Simulation summary

Q: What does AM05 give for Ti3IrN (Pm-3m)?
A: The theoretical bandgap is 0.00 eV.

Task: estimate the GW (G0W0@PBE) result for AgCuY2O4 (P-6m2).
Answer: theoretical bandgap 3.44 eV

Task: estimate the PBE0 result for Sn2BaTe3 (P-3m1).
Answer: theoretical bandgap 1.36 eV

Task: estimate the r²SCAN result for cubic GeTiO3.
Answer: theoretical bandgap 2.39 eV

Q: What does TASK give for Mn2NiS4 (C2/m) (remark: not the ground state; doubtful)?
A: The theoretical bandgap is 0.00 eV.

Task: estimate the LDA result for CuAgCa2As2 (P-6m2).
Answer: theoretical bandgap 0.00 eV

Q: What does rev-vdW-DF2 give for CdI2-type HfSe2 (uniaxial strain ∥ [0001]: +1.5%)?
A: The theoretical bandgap is 0.33 eV.
Measurements on unstrained HfSe2 (P-3m1) find a band gap of 1.31 eV (20 K, transmittance and thermoreflectance).

Q: What does PBEsol give for ScNdAs (I4/mmm)?
A: The theoretical bandgap is 0.00 eV.

Task: estimate the TM result for Zr2VFe3 (R-3m) (spins parallel).
Answer: theoretical bandgap 0.00 eV

Q: What does PBEsol give for ZnAu2Ga (P63/mmc) (at 5 GPa)?
A: The theoretical bandgap is 0.00 eV.

Task: estimate the HSE06 result for alpha-quartz SiO2 (P3221) (sheared by +4.5% between the [0001] and [11-20] axes).
Answer: theoretical bandgap 7.58 eV
Experimentally, unstrained SiO2 (quartz, P3121) has a band gap of 9.0 eV (approximate).

Q: What does DSH give for LaInSeTe (R3m)?
A: The theoretical bandgap is 1.33 eV.

Task: estimate the mBJ result for GaAl2InP3Sb (Ima2).
Answer: theoretical bandgap 1.27 eV

Task: estimate the rev-vdW-DF2 result for SnSeS (P-4m2) (remark: doubtful: the gap is so narrow that the bands may be crossed or inverted).
Answer: theoretical bandgap 0.12 eV
In the lab, SnSeS (alloy, P-3m1) shows a band gap of 1.59 eV (nanostructure, diffuse reflectance).

Q: What does LDA give for In2Ge2S7 (Fd-3m)?
A: The theoretical bandgap is 0.00 eV.

Task: estimate the r²SCAN result for Zn2Be2MgS5 (R3m) (-1% isotropic strain within the (10-10) plane).
Answer: theoretical bandgap 3.28 eV

Task: estimate the TM result for La2O3 (P-3m1) (with the lattice vectors of Pu2O3).
Answer: theoretical bandgap 3.75 eV
In the lab, unstrained La2O3 (P-3m1) shows a band gap of 5.4 eV.

Q: What does r²SCAN give for Fe2TlO3 (Cmcm)?
A: The theoretical bandgap is 0.00 eV.

Task: estimate the optB88-vdW result for Ca4H6BrCl (C2/m) (+3% uniaxial strain along [010]).
Answer: theoretical bandgap 1.84 eV

Task: estimate the PBEsol result for GaIn4B2P7 (Imm2) (+3% biaxial strain parallel to (010), zero out-of-plane strain).
Answer: theoretical bandgap 0.26 eV

Q: What does r²SCAN give for NiMnTa2 (P4/mmm)?
A: The theoretical bandgap is 0.00 eV.

Q: What does HSE06+D3 give for Al3TeSe2 (C2/m) (on the lattice of Ga3TeSe2)?
A: The theoretical bandgap is 2.28 eV.

Task: estimate the HSE06 result for ZnCd3S3Se (R3m) (with the lattice vectors of Pb3ZnS3Se).
Answer: theoretical bandgap 1.06 eV

Q: What does WC give for Ga5Hf3 (Pmmm)?
A: The theoretical bandgap is 0.00 eV.

Task: estimate the r²SCAN result for SnTa3Si (Cmmm).
Answer: theoretical bandgap 0.00 eV

Task: estimate the HSE06 result for beta-Ga2Se3 (Cc) (+0.5% uniaxial strain along [010]).
Answer: theoretical bandgap 2.12 eV
Experimentally, unstrained Ga2Se3 (β, Cc) has a band gap of 2.04 eV (77 K, indirect, electroabsorption).

Task: estimate the HSE06 result for Fe2S3 (C2/m) (remark: doubtful: the cell isn't fully relaxed).
Answer: theoretical bandgap 0.00 eV

Q: What does HSE06@PBE give for Na2TeO4 (Cmcm)?
A: The theoretical bandgap is 4.02 eV.

Task: estimate the PBEsol result for HfZr4SiN2 (P-6m2) (+2.4% biaxial strain parallel to (0001), zero out-of-plane strain).
Answer: theoretical bandgap 0.00 eV

Task: estimate the HISS result for RhScGe (P-62m) (uniaxial strain ∥ [11-20]: -0.8%).
Answer: theoretical bandgap 0.00 eV

Task: estimate the rev-vdW-DF2 result for Al5CuIrNb (P3m1).
Answer: theoretical bandgap 0.00 eV

Q: What does PBE0 give for Ga3InPSb3 (Amm2) (+1.5% isotropic strain within the (100) plane)?
A: The theoretical bandgap is 1.03 eV.